DFT results

GGA-PBEsol gives Hg_Ag (site 2 of 2) in K₂Ag₂SiGeO₆ (C2) (1 out of 6) a length of lattice vector a of 6.247 Å, a lattice parameter b of 11.13 Å, a unit-cell edge length c of 5.197 Å, an average nearest-neighbor distance at the 2-coordinate dopant site of 2.277 Å and a change in cell volume per atom of 1.752 %. GGA-PBE predicts that a HfSiC₂(112̄0) slab (R3m) (slab thickness = 9.8 Å) has a valence band maximum below the vacuum level of 3.7 eV. Experiment gives PtFe3 (Pm-3m) a volume of 12.97 Å³/atom (diffraction). GGA-PBE predicts that L12 PtFe3 (Pm-3m) has an average volume per atom of 13 Å3/atom. GGA-PBEsol gives TiSn₃S₄Se₄ (R3m) a density ρ of 4.939 g/cc, an average nearest-neighbor distance ⟨d_NN⟩ of 2.538 Å, a length of lattice vector a of 7.483 Å and a mean nearest-neighbour (NN) distance of selenium for a coordination number of 4 of 2.873 Å.